Computed values

In the lab, Ni2BaAs2 (I4/mmm) shows a = 4.141, c = 11.642 Å (single crystal, 295 K, single-crystal X-ray diffraction). When tetragonal Ni$_{2}$BaAs$_{2}$ is calculated with PBEsol, the volumetric mass density is 6.960 g/cc, the average nearest-neighbor distance ⟨d$_{NN}$⟩ is 2.542 Å, the cell length a is 4.067 Å, the unit-cell edge length c is 11.67 Å and the ⟨d⟩ from the Ni site to its 4 NNs is 2.332 Å.

When orthorhombic AlCo$_{2}$YCa in Imm2, No. 44 is calculated with r2SCAN, the volumetric mass density is 4.891 g/cc, the average nearest-neighbor distance ⟨d$_{NN}$⟩ is 2.580 Å, the cell length a is 3.916 Å, the b is 5.410 Å, the unit-cell edge length c is 8.775 Å and the ⟨d⟩ from the Al site to its 4 NNs is 2.496 Å.